DFT results

When In3B3N5As [P3m1] is calculated with PET-OMAD-S (machine-learned potential) (remark: without LO-TO splitting), the highest optical phonon frequency at Γ is 1143 cm-1.
When tin silicide (SnSi2) [I-4m2] (-1.5% equibiaxial strain in (001)) is calculated with LDA, the atomic volume is 23.2 Å³ per atom.
When titanium mononitride (TiN) is calculated with LDA, the N(E) within ~0.2 eV of EF is 0.393 states/eV per atom and the mean Fermi speed is 7.434 10⁵ m/s.
When ZrMoGeSi3 [Amm2] is calculated with PET-OMat-S (machine-learned potential), the atomic volume is 15.4 Å³ per atom.
When Sr2Hf2Pb2Bi intermetallic [Cc] (shear strain of +4.5% between the [001] and [010] directions) is calculated with rev-vdW-DF2, the N(E) within ~0.4 eV of EF is 0.720 states/eV per atom.
We ran MACE-MPA-0 (machine-learned potential) on TaP [P63/mmc] (at 7.5 GPa) and found that its atomic volume is 14.9 Å³ per atom.
We ran HSEsol on a two-dimensional crystal of zirconium(IV) selenide (ZrSe2) (lattice fixed to that of VSe2) (remark: doubtful: this k-mesh is coarse for a metal) and found that its electron work function is 5.30 eV.
When AlN (F-43m) is measured, the highest zone-centre phonon is 646 cm⁻¹ (film, infrared spectroscopic ellipsometry). We ran PBEsol+D3 on rocksalt aluminium nitride (under uniaxial strain of +1% in the [111] direction) (remark: without LO-TO splitting) and found that its highest optical phonon frequency at Γ is 479 cm-1.
We ran PBEsol+D3 on In2GaAlSe6 [P-6m2] and found that its lowest Γ-point phonon frequency excluding acoustic modes (imaginary reported as negative) is -123.2 cm-1.
We ran rev-vdW-DF2 on CoGe [R-3m] (+1% biaxial strain in the (11-20) plane) and found that its N(E) within ~0.2 eV of EF is 0.848 states/eV per atom, its mean Fermi speed is 3.425 10⁵ m/s, its spin polarization near the Fermi level is -19.42 % and its maximum atom-resolved spin moment is 0.266 μ_B.
We ran PBEsol on silver bismuth niobium oxide (Ag2BiNbO6) [R-3] (at 2 gigapascals) (remark: doubtful: the gap is so narrow that the bands may be crossed or inverted) and found that its calculated energy gap is 0.10 eV.
When α-trilithium nitride (under uniaxial strain of -1% in the [0001] direction) is calculated with HSE06@PBE, the calculated minimum direct energy gap is 2.377 eV.
We ran LDA on ordered WS0.5Se1.5 [P3m1] (biaxially strained by +1.5% in the (0001) plane, cell otherwise fixed) and found that its E_strained − E_unstrained is 7.168 meV/atom and its half-trace of the in-plane stress tensor (compression negative) is 3.925 GPa.
We ran PBE on alpha-magnesium metal (-2.4% equibiaxial strain in (11-20)) and found that its N(E) within ~0.2 eV of EF is 0.377 states/eV per atom, its mean Fermi speed is 9.997 10⁵ m/s and its half-trace of the in-plane stress tensor (compression negative) is -1.761 GPa.
We ran PBEsol on ordered Zr0.5Ti0.5Si [Pmc2_1] (+1.2% equibiaxial strain in (001)) and found that its atomic volume is 16.2 Å³ per atom.
When calcium manganese oxide (Ca3Mn2O7) [Cmcm] is calculated with PBEsol, the longest Mn–neighbour distance in the first coordination sphere is 1.910 Å.